silver indium ditelluride [I-42d] by DFT-PBEsol => C44 20.20 GPa, Poisson's ratio from the Hill-averaged bulk and shear moduli 0.353, vL (polycrystal) 3.258 km/s, speed of sound (shear waves, polycrystal) 1.552 km/s, elastic Debye temperature θD 162.0 K; vs measured: longitudinal speed of sound = 3.159 km/s (diamond-like, ceramic, ultrasonic resonance interference), transverse speed of sound = 1.5 km/s (at room temperature, by ultrasonic pulse-echo, on a polycrystal), Debye temperature = 155.9 K (extrapolated to 0 K)